Simulation summary

| compound | symmetry | case | theory | remark | result | observed |
|---|---|---|---|---|---|---|
| ThCTe | C2/m | - | r2SCAN | - | flat-surface solar absorptance 65 %; localized surface plasmon resonance quality factor −ε_1/ε_2 at 633 nm 0.00; R at 633 nm 24 %; daylight transmittance at a film thickness of 10 nm 62 % | - |
| ordered K0.2Na0.8Cl | R-3m | - | HSE06 | - | theoretical minimum vertical gap between the valence and conduction bands 6.49 eV | - |
| TlInBr2 | Fm-3m | - | r2SCAN+rVV10 | - | volume per atom 30.5 Å^3/atom | - |
| MgAl2O4 spinel | Fd-3m | - | r2SCAN | - | ion-clamped dielectric constant 2.90; min ω_opt(Γ) 266 cm^-1; frequency of the highest optical mode at the Γ point (LO–TO splitting included) 855 cm^-1 | electronic permittivity 2.77 (300 K, infrared reflectance) |
| gugiaite (Ca2BeSi2O7) | - | - | r2SCAN | - | theoretical electronic band gap 5.80 eV | - |
| Rb2Li2HfSe4 | C222 | temperature: 300 | r2SCAN | - | relative weight of four-phonon processes in the scattering of heat-conducting phonons at 300 K (r2SCAN Boltzmann transport) 27 %; thermal-conductivity-weighted median phonon mean free path at 300 K from r2SCAN BTE calculations 7.1 nm | - |
| InTiTaO6 | P21/c | - | r2SCAN | - | static ε_r 24.8 | - |
| CaPd2Sn2 | P-4m2 | wavelength: 633, thickness: 10 | PBEsol | - | C* (CIE L*C*h) 26; flat-surface solar absorptance 30 %; daylight transmittance at a film thickness of 10 nm 51 %; hyperbolic bandwidth 0.00 eV; absolute reflectance anisotropy between polarizations at 633 nm 2 points | - |
| LaScGe | I4/mmm | - | r2SCAN+rVV10 | - | free-carrier plasma frequency along the direction where it is highest 2.38 eV; intermediate plasma frequency ω_p normalized to the smallest ω_p 1.7 | - |
| PON | Cc | - | r2SCAN | - | magnetic moment per atom 0.00 μB/atom | - |
| TiO(SeO4) | Cc | - | r2SCAN+rVV10 | - | D_calc 3.82 g/cm3; decomposition energy (negative if stable) 21 meV per atom; cohesive energy per atom 4.91 eV atom⁻¹ | - |
| KNbSeBr4 | C2 | - | r2SCAN+rVV10 | - | magnetic moment per atom 0.00 μB/atom | - |
| TaO(AsO4) | Pnma | - | r2SCAN | - | ion-clamped dielectric constant 3.77; min ω_opt(Γ) 41 cm^-1; frequency of the highest optical mode at the Γ point (LO–TO splitting included) 1032 cm^-1; average frequency of the IR-active modes 161 cm^-1 | - |
| Rb2SBr6 | Fm-3m | - | r2SCAN+rVV10 | - | D_calc 4.11 g/cm3; decomposition energy (negative if stable) 3 meV per atom; cohesive energy per atom 2.46 eV atom⁻¹ | - |
| In3Pb | R-3m | - | anisotropic Eliashberg theory in PBEsol | - | T_c obtained by solving the anisotropic Eliashberg equations 4.4 K | - |
| CuC4N3 | P1 | - | r2SCAN, of the electrons alone | - | birefringence magnitude 0.781; RI 1.996 | - |
| RbMgScF6 | F-43m | temperature: 300 | r2SCAN | - | lattice thermal conductivity along the most conductive direction at 300 K (BTE, r2SCAN) 4.46 W/m·K; lattice thermal conductivity along the least conductive direction at 300 K (BTE, r2SCAN) 4.46 W/m·K; max-to-min anisotropy ratio of the phonon thermal conductivity at 300 K from r²SCAN BTE calculations 1.00; average lattice thermal conductivity κ_L at 300 K without isotope scattering (Boltzmann transport equation, r2SCAN) 4.49 W/m·K; average relative linewidth ⟨Γ/ω⟩ at 300 K from the r2SCAN phonon Boltzmann equation 2.3 %; thermal-conductivity-weighted median phonon mean free path at 300 K from r2SCAN BTE calculations 7.1 nm | - |
| BiB2O4F | Cm | - | HSE06 | - | magnetic moment per atom 0.00 μB/atom | - |
| AlTe | P63/mmc | - | HSE06 with spin-orbit coupling | - | theoretical electronic band gap 1.27 eV | - |
| ZnInAsTe | Pmn21 | - | HSE06 | - | theoretical electronic band gap 1.24 eV | - |
| NaPtP | P-6m2 | - | r2SCAN | - | magnetic moment per atom 0.00 μB/atom | - |
| 4Hb-TaSe2 | - | - | r2SCAN | the magnetic order is undecided | max. atomic moment 0.35 μB; magnetisation μ_0M 0.05 T; magnitude of the spin polarisation of the Fermi-level density of states 26 %; magnetic energy difference ΔE = E_other − E_FM (lowest-energy other order) 1 meV per magnetic atom | - |
| ThCd3 | Pm-3m | - | r2SCAN | - | D_calc 9.21 g/cm3; decomposition energy (negative if stable) 93 meV per atom; cohesive energy per atom 2.38 eV atom⁻¹; DOS at E_F 0.85 per eV per atom | - |
| Li2BeSiS4 | I-4 | - | r2SCAN | - | theoretical electronic band gap 3.66 eV | - |